* yttrium hexaboride (Pm-3m, No. 221), carbon substitutional on boron, 4.17% C: r2SCAN lattice constant a 4.080 Å, mean distance from the doped site to its 5 nearest neighbours 1.653 Å, change in volume per atom -0.744 %
* magnesium metasilicate ilmenite: PBE lattice constant a 4.782 Å, lattice constant c 13.70 Å, density 3.686 g/cm³, mean distance to the nearest neighbour 1.829 Å, shortest distance between two atoms 1.784 Å; vs lab value: a = 4.729, c = 13.561 Å (single crystal, single-crystal X-ray diffraction), density 3.8 g/cm³ (akimotoite)
* WNbSSe3 (P3m1, No. 156): r2SCAN+D3(BJ) lattice constant a 3.347 Å, lattice constant c 12.73 Å
* Mg2HgSeTe2 (Imm2, No. 44): PBEsol lattice constant a 4.489 Å, lattice constant b 4.501 Å, lattice constant c 18.71 Å, density 5.125 g/cm³, mean distance to the nearest neighbour 2.703 Å, shortest distance between two atoms 2.597 Å
* Ni3Co4Fe7 (P4/mmm, No. 123), zinc substitutional on iron (site 3 of 4), 7.14% Zn: PBEsol lattice constant a 2.851 Å, lattice constant c 19.00 Å, mean distance from the doped site to its 14 nearest neighbours 2.604 Å, change in volume per atom 0.298 %
* ZrHf2Se6 (C2/m, No. 12): PBE+D3(BJ) lattice constant a 13.73 Å, lattice constant b 3.727 Å, lattice constant c 8.843 Å, density 7.013 g/cm³, mean distance to the nearest neighbour 2.669 Å, β of the conventional cell 105.3 °
* ordered Ta0.25Nb0.75SSe (P3m1, No. 156): r2SCAN+D3(BJ) lattice constant a 3.392 Å, lattice constant c 24.77 Å
* NbTa2N3 (P-62c, No. 190): PBEsol lattice constant a 5.184 Å, lattice constant c 5.792 Å, density 12.24 g/cm³, mean distance to the nearest neighbour 2.073 Å, shortest distance between two atoms 2.031 Å
* GaIn5N6 (P3m1, No. 156), magnesium substitutional on indium (site 2 of 5), 1 in 15: r2SCAN lattice constant a 3.474 Å, lattice constant c 16.98 Å, mean distance from the doped site to its 4 nearest neighbours 2.083 Å, change in volume per atom -1.024 %
* In3PSb2 (P3m1, No. 156), tellurium substitutional on antimony (site 1 of 2), 1 in 8: r2SCAN lattice constant a 4.514 Å, lattice constant c 11.02 Å, mean distance from the doped site to its 4 nearest neighbours 2.926 Å, change in volume per atom 1.471 %
* MnO (R-3m): r2SCAN lattice constant a 3.152 Å, lattice constant c 7.504 Å; vs lab value: a = 4.45 Å (NaCl type, rhombohedrally distorted)
* CuGaInO4 (R3m, No. 160): PBE lattice constant a 3.426 Å, lattice constant c 24.84 Å
* Sn4Pt (Ccce, No. 68): PBE lattice constant a 6.538 Å, lattice constant b 11.59 Å, lattice constant c 6.532 Å, density 8.994 g/cm³, mean distance to the nearest neighbour 2.832 Å, shortest distance between two atoms 2.832 Å; vs lab value: a = 6.419 Å (298 K, Bond X-ray diffractometry, on the paper's own axes)
* ordered CdSe0.25Te0.75 (R3m, No. 160), silver substitutional on cadmium (site 3 of 4), 1 in 16: PBEsol lattice constant a 4.500 Å, lattice constant c 44.31 Å, mean distance from the doped site to its 4 nearest neighbours 2.676 Å, change in volume per atom -0.889 %
* Ga3PAsSb (Cm, No. 8): PBE lattice constant a 13.64 Å, lattice constant b 4.115 Å, lattice constant c 5.815 Å, density 4.914 g/cm³, mean distance to the nearest neighbour 2.456 Å, β of the conventional cell 115.2 °
* WC-type NbN (P-6m2): PBEsol lattice constant a 2.934 Å, lattice constant c 2.856 Å, density 8.341 g/cm³, mean distance to the nearest neighbour 2.215 Å, shortest distance between two atoms 2.215 Å; vs lab value: a = 2.95, c = 2.772 Å (WC type, N-deficient, NbN0.80-NbN0.90); NbN (cubic, Fm-3m): density 8.47 g/cm³ (298 K)
* Sn3PbO4 (P4mm, No. 99): PBE+D3(BJ) lattice constant a 5.486 Å, lattice constant c 4.838 Å, density 7.153 g/cm³, mean distance to the nearest neighbour 2.249 Å, mean spacing of the layers 4.838 Å
* 2H-molybdenum disulfide, tungsten substitutional on molybdenum, under +2.4% of biaxial strain in the (0001) plane, 1 in 8: PBE+D3(BJ) lattice constant a 3.224 Å, lattice constant c 11.98 Å, mean distance from the doped site to its 6 nearest neighbours 2.416 Å, change in volume per atom 0.054 %
* germanium diselenide (Fdd2, No. 43): PBE lattice constant a 11.78 Å, lattice constant b 24.19 Å, lattice constant c 8.604 Å
* CuAu-ordered Ga0.5Al0.5As (P-4m2, No. 115), germanium substitutional on arsenic, 1 in 16: PBE lattice constant a 4.072 Å, lattice constant c 5.753 Å, mean distance from the doped site to its 4 nearest neighbours 2.467 Å, change in volume per atom 0.277 %
* LaBO3 (Pnma): PBEsol lattice constant a 5.804 Å, lattice constant b 5.087 Å, lattice constant c 8.220 Å, density 5.411 g/cm³, mean distance to the nearest neighbour 1.586 Å, shortest distance between two atoms 1.374 Å; vs lab value: a = 5.874, b = 5.109, c = 8.258 Å (296 K, diffraction, on the paper's own axes); LaBO3 (high-temperature monoclinic, P21/m): density 5.12 g/cm³ (X-ray density)
* wurtzite aluminum nitride, zinc substitutional on aluminum, 12.5% Zn: PBEsol lattice constant a 3.135 Å, lattice constant c 5.033 Å, mean distance from the doped site to its 4 nearest neighbours 1.991 Å, change in volume per atom 1.637 %
* CuAl (P21/m, No. 11): PBEsol lattice constant a 6.203 Å, lattice constant b 2.706 Å, lattice constant c 6.756 Å
* AlBiLaScO6 (R3, No. 146), zinc substitutional on aluminum, 1 in 4: LDA lattice constant a 5.516 Å, lattice constant c 13.56 Å, mean distance from the doped site to its 6 nearest neighbours 2.046 Å, change in volume per atom 1.524 %
* ordered Ga0.5Al0.5P (Cm, No. 8), zinc substitutional on gallium (site 2 of 2), 25% Zn: PBE lattice constant a 14.45 Å, lattice constant b 3.880 Å, lattice constant c 6.700 Å, mean distance from the doped site to its 4 nearest neighbours 2.375 Å, change in volume per atom -0.333 %
* Co2Zr (Fd-3m, No. 227): PBEsol lattice constant a 6.796 Å; vs lab value: a = 6.96 Å (polycrystal, X-ray diffraction at room temperature)
* Ba2ZnBi2 (Ibam): PBE lattice constant a 7.401 Å, lattice constant b 14.56 Å, lattice constant c 7.209 Å, density 6.482 g/cm³, mean distance to the nearest neighbour 3.109 Å, mean distance from Bi to its 2 nearest neighbours 2.896 Å; vs lab value: a = 7.28, b = 14.325, c = 7.089 Å (200 K, diffraction, on the paper's own axes)
* TiIrO4 (Pmmm), F substituting for O (next to 1 Ir and 2 Ti), 1 in 16: PBE lattice constant a 3.108 Å, lattice constant b 6.438 Å, lattice constant c 6.565 Å, mean distance from the doped site to its 3 nearest neighbours 2.101 Å, change in volume per atom 0.798 %
* ordered Ga0.5Al0.5N (P3m1, No. 156), cadmium substitutional on aluminum (site 1 of 2), 1 in 8: PBE lattice constant a 3.196 Å, lattice constant c 10.43 Å, mean distance from the doped site to its 4 nearest neighbours 2.180 Å, change in volume per atom 2.944 %
* Zr3GeO8 (I-42m, No. 121), lutetium substitutional on zirconium (4-fold site), 1 in 6: r2SCAN lattice constant a 5.064 Å, lattice constant c 10.48 Å, mean distance from the doped site to its 4 nearest neighbours 2.175 Å, change in volume per atom 1.675 %
* Nb3S4 (P63/m), Cl substituting for S (6-fold site), 1 in 16: PBE lattice constant a 9.702 Å, lattice constant c 3.383 Å, mean distance from the doped site to its 6 nearest neighbours 2.704 Å, change in volume per atom 1.126 %
* silicon-XII: PBEsol lattice constant a 9.363 Å, lattice constant c 5.604 Å